DFT results

Within r²SCAN, the neutral point defect Hf_Sn in a sheet of Hf₂SnSe₆ (36-atom cell) is found to have an electron affinity (EA) of 5.6 eV.

Within HLE16, the (1 0 1) surface plane of scheelite strontium tungsten oxide (4.9 Å film) is found to have an electron affinity (EA) of 3.6 eV.

Within HSE06, the (0 1 0) surface plane of CaSn₂S₅ [P-1, triclinic] (12.8 Å film) is found to have an electron affinity (EA) of 4.9 eV.

The (0 0 1) surface plane of SrOsO₃ [C2/m, monoclinic] (8.2 Å film) was studied in r²SCAN, where its electron affinity (EA) equals 4.1 eV.

A 2D sheet of tin(II) selenide [P2₁/m, monoclinic] (1 layer) was studied in LDA (remark: doubtful: the cells may differ in a second way, such as a distortion that only some of them made, so their differences needn't come from the stated change), where its electron affinity (EA) equals 3.8 eV. Experimentally, SnSe (orthorhombic (GeS-type, Pnma)) has an electron affinity of 4.03 eV ((100) face, photoemission plus optical absorption).

The (0001) surface plane of CmCl₃ [P6₃/m, hexagonal] (6.2 Å film) was studied in r²SCAN, where its electron affinity (EA) equals 4.0 eV.

Within PBEsol, the (1 1 0) surface plane of Cs₂AgRhF₆ [Fm-3m, cubic] (9.3 Å film) is found to have an electron affinity (EA) of 4.4 eV.

The (0 1 0) surface plane of Ba₂GeNAs [P2₁/m, monoclinic] (8.4 Å film) was studied in PBEsol, where its electron affinity (EA) equals 2.6 eV.

Within HSE06, the (11-20) surface plane of Rb₄BeP₂ [R-3m, rhombohedral] (5.7 Å film) is found to have an electron affinity (EA) of 1.1 eV.

Within LDA, a 2D sheet of TlCuSe [P4/nmm, tetragonal] (2 layers) is found to have an electron affinity (EA) of 3.2 eV.

The (1 0 0) surface plane of ordered PbSe₀.₄Te₀.₆ [Immm, orthorhombic] (6.7 Å film) was studied in WC (remark: doubtful: the cells may differ in a second way, such as a distortion that only some of them made, so their differences needn't come from the stated change), where its electron affinity (EA) equals 4.2 eV.

The (1 0 0) surface plane of Ba₂InO₃Cl [P4/nmm, tetragonal] (10.5 Å film) was studied in vdW-DF, where its electron affinity (EA) equals 2.7 eV.

The (11-20) surface plane of ordered PbSe₀.₅Te₀.₅ [R3m, rhombohedral] (6.5 Å film) was studied in SOGGA, where its electron affinity (EA) equals 3.6 eV.

Within r2SCAN+rVV10, the (1 0 1) surface plane of Ag₂TeI₄ [I4/m, tetragonal] (11.0 Å film) is found to have an electron affinity (EA) of 3.9 eV.

Within HSE06, the (0 0 1) surface plane of cotunnite lead dichloride (5.0 Å film) is found to have an electron affinity (EA) of 4.7 eV.

The (1 1 0) surface plane of NH₄At [P-43m, cubic] (9.2 Å film) was studied in r2SCAN+D3(BJ), where its electron affinity (EA) equals 2.2 eV.